DFT results

formula; space group; case; theory; remark; volume [Å³/atom]; experimental value
Ta2VO6; P42/mnm, #136; -; r2SCAN meta-GGA; not the ground state; 11.6; volume = 11.05 Å³/atom (diffraction)
Zr2TiV6Mn3; Immm, #71; uniaxial strain ∥ [001]: -0.5%; DFT (PBEsol); -; 13.8; -
CrMo2SiN2; P4mm, #99; -; r2SCAN meta-GGA; -; 10.9; -
RuFe2ZnC; P4/mmm, #123; -; TM; -; 11.3; -
V7Ni; Im-3m, #229; -; DFT-LDA; -; 12.2; -
U2RhCd8; P4/mmm; -; rVV10; -; 23.7; -
FeRh4AgGa2; P4/mmm, #123; -; DFT (PBEsol); -; 13.7; -
TiVCr2N4; Pmm2, #25; external pressure of 4.5 GPa; DFT (PBEsol); doubtful; 8.5; -
Fr2TiH6; P-3m1, #164; -; DFT (PBEsol); -; 18.3; -
PbCd4S5; R3m; -; DFT (PBEsol); -; 26.5; -
ZnGaAsS; R3m, #160; biaxially strained by -1.6% in the (0001) plane; PET-MAD-S 1.6 (machine-learned potential); -; 20.9; -
AgCu3; P4/nmm, #129; -; WC; -; 12.9; -
Ta3NbW2C3; P3m1, #156; P3m1 ordered phase, 0% dissimilar pairs; DFT (PBEsol); -; 13.2; -
NbSe2; P63/mmc, #194; uniaxial strain ∥ [1-100]: -3%; r2SCAN+D3(BJ); -; 21.3; unstrained NbSe2 (P-6m2): volume = 22.24 Å³/atom (diffraction)
MnPtNi4; Cmmm, #65; -; HSE06 hybrid DFT; -; 12.6; -
C5H10N2O7P2; P-1, #2; external pressure of 6 GPa; rVV10; -; 7.8; C5H10N2O7P2 (P-1) at ambient pressure: volume = 9.14 Å³/atom (298 K, diffraction)
pre-perovskite PbTiO3; I4/m, #87; external pressure of 15 GPa; PET-OMAD-S (machine-learned potential); -; 12.3; PbTiO3 (I4/m) at ambient pressure: volume = 14.65 Å³/atom (293 K, diffraction)
Zn2In2As2SeS; Pm; -; DFT (PBEsol); -; 24.7; -
CuGePSe; R3m, #160; biaxially strained by -0.75% in the (10-10) plane; SevenNet-l3i5 (machine-learned potential); -; 20.8; -
Ta8V; I4/mmm, #139; -; DFT (PBEsol); -; 17.2; -
Gd2Ni8SnGe; Immm, #71; -; PET-OMat-S (machine-learned potential); -; 14.8; -
Sr2GeO2Te2; C2/m, #12; -; PET-OMAD-S (machine-learned potential); -; 22.5; -
LiY2Cu2; P4/mbm; -; HISS; -; 22.1; -
L12 Ag3In; -; uniaxial strain ∥ [111]: +3.6%; DFT-LDA; -; 17.5; unstrained Ag3In (Pm-3m): volume = 17.79 Å³/atom (diffraction)